Simulation summary

formula  space group  system  functional  remark  result  measured
K6AsBi  P-6m2  -  PET-OMat-S (machine-learned potential)  -  bulk modulus 11 GPa  -
CoNiZnGe(110)  F-43m, No. 216  t_film = 6.0 Å  HSE12s  -  largest spin moment on one atom 1.950 μB  -
EuMg2Sb2  P-3m1, No. 164  -  PBEsol+U  -  density of states within about 0.4 eV of the Fermi level 0.036 states/eV per atom; spin polarisation near the Fermi level 57.35 %; largest spin moment on one atom 6.746 μB  -
Cu6MnWSe8  P-4m2  neutral Se vacancy (next to 3 Cu and 1 Mn), 32-atom cell, from the pure elements  DFT (PBEsol)  -  formation energy 2.31 eV  -
Mn3Fe2Co2(11-20)  R3m, No. 160  t_film = 4.8 Å  DFT (r2SCAN)  -  net magnetic moment 2.80 μB per atom  -
In3GaAl8As12  Cm  -  DFT (r2SCAN)  -  mean distance from In to its 4 nearest neighbours 2.623 Å; mean distance from Ga to its 4 nearest neighbours 2.479 Å  -
Y2Co4Si3P  P4mm, No. 99  -  DFT (PBEsol)  -  lattice constant a 3.809 Å; lattice constant c 9.616 Å  -
Ag2CuInS4(100)  I-4, No. 82  t_film = 8.4 Å  HSEsol  -  density of states within about 0.2 eV of the Fermi level 0.271 states/eV per atom  -
BaNi4O8  R-3m, No. 166  Mn-for-Ni substitution (site 1 of 2), on 1 of 8 sublattice sites  DFT (r2SCAN)  doubtful: it includes the strain energy of another functional's geometry  substitution energy -3.63 eV  -
PtAg5  -  (10-10) slab, film thickness ca. 13 Å, Miller–Bravais indices {11-20} in the underlying hexagonal lattice  DFT (PBEsol)  -  density of states within about 0.2 eV of the Fermi level 0.300 states/eV per atom  -
Mn4Co5Ni  P4/mmm  Fe substituting for Mn (14-fold site), 25% Fe  hybrid DFT (HSE06)  doubtful: the cell isn't fully relaxed  density of states within about 0.4 eV of the Fermi level 0.281 states/eV per atom; spin polarisation near the Fermi level -14.56 %; net spin moment of the cell 24.42 μB; largest spin moment on one atom 3.932 μB  -
Co2Ni2Si3Ge5  Cm  neutral Si vacancy (site 3 of 3), 36-atom cell  DFT (PBEsol)  -  density of states within about 0.4 eV of the Fermi level 0.347 states/eV per atom  -
Mg4IrRhGe2  P-6m2, No. 187  -  DFT (r2SCAN)  -  lattice constant a 4.269 Å; lattice constant c 8.761 Å; density 6.456 g/cm³; mean distance to the nearest neighbour 2.664 Å; shortest distance between two atoms 2.465 Å  -
Lu2Au2In(100)  P4/mbm, No. 127  t_film = 11.6 Å  r²SCAN+SOC  -  density of states within about 0.2 eV of the Fermi level 0.734 states/eV per atom  -
Sc2CuS  Cmcm  -  r²SCAN+D3(BJ)-ATM  -  formation energy -1.27 eV per atom  -
CsRbLa2O4  P-6m2  -  hybrid DFT (HSE06)  -  computed widest gap near the Fermi level 4.451 eV; computed gap between filled and empty levels 4.451 eV  -
Zr3GaC  Cmcm, No. 63  -  DFT (r2SCAN)  -  volume 17.8 Å³ per atom  -
Li3TaO4  P2/c, No. 13  neutral Li vacancy (site 4 of 6), 48 atoms per supercell  DD-RSH-CAM  -  computed widest gap near the Fermi level 4.205 eV; computed gap between filled and empty levels 3.060 eV; net spin moment of the cell 1 μB; largest spin moment on one atom 0.502 μB  undoped Li3TaO4 (alloy, Fm-3m): band gap 4.65 eV
AgCu2GaS4  I-42m, No. 121  Sn-for-Ga substitution, on 1 of 4 sublattice sites  SOGGA11  doubtful: it includes the strain energy of another functional's geometry  substitution energy 0.16 eV  -
Mg2LaZn4  I4/mmm  (100) surface, 3.5 Å film  BEEF-vdW  -  density of states within about 0.2 eV of the Fermi level 1.001 states/eV per atom  -
wurtzite-stannite MgCu2SiS4  -  Ta-for-Mg substitution, on 1 of 4 sublattice sites  hybrid DFT (HSE06)  -  computed widest gap near the Fermi level 1.422 eV; computed gap between filled and empty levels 1.017 eV; net spin moment of the cell 1 μB; largest spin moment on one atom 0.567 μB  undoped MgCu2SiS4 (Pmn21): band gap 3.2 eV (powder, UV/Vis/NIR diffuse reflectance)
BaSi6  Cmcm, No. 63  neutral Si vacancy (site 2 of 3), 28 atoms per supercell  DFT (PBEsol)  doubtful: it relaxed to a cell whose proportions differ from the given one's by over 8%  density of states within about 0.4 eV of the Fermi level 0.262 states/eV per atom  -
CaInAs  P4/nmm, No. 129  -  DFT (PBEsol)  -  lowest optical phonon at the zone centre (negative if imaginary) 45.04 cm⁻¹  -
Ru5Rh  R32, No. 155  -  HISS  -  density of states within about 0.2 eV of the Fermi level 0.716 states/eV per atom  -
TaAl(001)  I41/amd, No. 141  t_film = 10.7 Å  hybrid DFT (HSE06)  -  density of states within about 0.2 eV of the Fermi level 0.425 states/eV per atom  -
CuSnZnMnSe4  C2, No. 5  -  OFR2  -  net magnetic moment 0.52 μB per atom  -
Hf2O  -  (001) slab, with a thickness of about 8 Å  DFT (PBEsol)  -  density of states within about 0.2 eV of the Fermi level 0.672 states/eV per atom  -
MnFe3Co  Cmmm, No. 65  -  PET-OMat-S (machine-learned potential)  -  lowest optical phonon at the zone centre (negative if imaginary) 83.85 cm⁻¹  -
TiPt  -  (110) film, about 8 Å thick, with Au for the outermost Pt  v2-sregTM  -  work function 4.32 eV  -
La2ScRh4Si3  C222, No. 21  Cu-for-Rh substitution (site 2 of 3), on 1 of 12 sublattice sites  DFT (r2SCAN)  -  lattice constant a 5.890 Å; lattice constant b 5.879 Å; lattice constant c 10.58 Å; mean distance from the doped site to its 4 nearest neighbours 2.437 Å; change in volume per atom -0.025 %  -
TiWMoAl  F-43m, No. 216  neutral Al vacancy, 32 atoms per supercell  MVS  -  density of states within about 0.4 eV of the Fermi level 0.627 states/eV per atom  -
La3BiO  R-3m, No. 166  W-for-Bi substitution, on 1 of 7 sublattice sites  r²SCAN+rVV10  -  density of states within about 0.4 eV of the Fermi level 0.868 states/eV per atom  -